Q: What does HSE12s give for the neutral C(i) defect in Sn2CuSeS3 [R-3m, #166] (cell size N_atoms = 28)?
A: The N(E) within ~0.4 eV of EF is 0.147 states/eV per atom.

Q: What does HSE06 give for the Cu(Ni) defect in Ga2NiBa [Cmcm, #63] (on 1 of 8 sublattice sites)?
A: The N(E) within ~0.4 eV of EF is 0.427 states/eV per atom.

Q: What does r²SCAN give for Hf substituting for Ti in TiTa2NiSi4 [Pmm2] (1 in 4) (remark: doubtful: it relaxed to a cell whose proportions differ from the given one's by over 8%)?
A: The N(E) within ~0.4 eV of EF is 0.448 states/eV per atom.

Q: What does r²SCAN+D3(BJ) give for the neutral V(S) defect (site 2 of 3) in ordered TiPtS1.5Se2.5 [Pm, #6] (cell size N_atoms = 24)?
A: The N(E) within ~0.4 eV of EF is 0.308 states/eV per atom.

Task: estimate the r²SCAN result for the neutral V(Bi) defect in BiPt2Se3 [R-3m, #166] (cell size N_atoms = 48).
Answer: N(E) within ~0.4 eV of EF 0.383 states/eV per atom

Q: What does r²SCAN+D3(BJ)+SOC give for a (11-20)-oriented surface of TiPo [P6_3/mmc, #194] (9.3 Å thick)?
A: The N(E) within ~0.4 eV of EF is 1.155 states/eV per atom.

Task: estimate the r²SCAN result for Cu substituting for Fe in FeNiSnO4 [Imma] (1 in 4) (remark: doubtful: the average over energy may be far from the value at the Fermi level itself, and can even change the other way).
Answer: N(E) within ~0.4 eV of EF 0.307 states/eV per atom

Task: estimate the HSE06 result for the Mg(Zn) defect (site 3 of 3) in Zn5Pd4Sr2 [Fmmm, #69] (on 1 of 15 sublattice sites).
Answer: N(E) within ~0.4 eV of EF 0.302 states/eV per atom

Measurements on La2NiO4 (Cmce) find an ordered moment of 1.7 μB (for Ni, roughly, by neutron diffraction).
Q: What does PBEsol+SOC give for La2NiO4 [Cmce]?
A: The N(E) within ~0.4 eV of EF is 0.278 states/eV per atom, the largest local spin magnetic moment μ_spin is 0.502 μB and the maximum absolute local orbital moment is 0.083 μB.

Q: What does r²SCAN+SOC give for the Nb(Hf) defect in Zr7Hf2 [P-62m, #189] (on 1 of 6 sublattice sites)?
A: The N(E) within ~0.4 eV of EF is 1.074 states/eV per atom.

Task: estimate the BLYP result for Pd4Pt4Mg [I4/mmm, #139].
Answer: N(E) within ~0.4 eV of EF 1.006 states/eV per atom

Q: What does HSE06 give for LaAu3As2 [P-1]?
A: The N(E) within ~0.4 eV of EF is 0.112 states/eV per atom.

Q: What does PBEsol give for the Zr(Sc) defect in ScLaP [I4/mmm, #139] (10% Zr-doped)?
A: The N(E) within ~0.4 eV of EF is 1.188 states/eV per atom.

Task: estimate the r²SCAN result for the neutral Fe(Ni) defect (site 1 of 2) in Ni6PdFe [P-6m2, #187] (cell size N_atoms = 24).
Answer: N(E) within ~0.4 eV of EF 0.953 states/eV per atom, spin polarization near EF -68.70 %, total spin magnetic moment of the cell 24.98 μB and largest local spin magnetic moment μ_spin 3.150 μB

Q: What does r²SCAN give for the neutral V(S) defect in Eu2O2S [P-3m1, #164] (cell size N_atoms = 30)?
A: The N(E) within ~0.4 eV of EF is 0.700 states/eV per atom, the spin polarization near EF is 99.82 %, the total spin magnetic moment of the cell is 74 μB and the largest local spin magnetic moment μ_spin is 6.164 μB.

Q: What does optPBE-vdW give for Cr substituting for Nb (site 2 of 3) in TiNb7 [I4/mmm] (1 in 28)?
A: The N(E) within ~0.4 eV of EF is 1.512 states/eV per atom.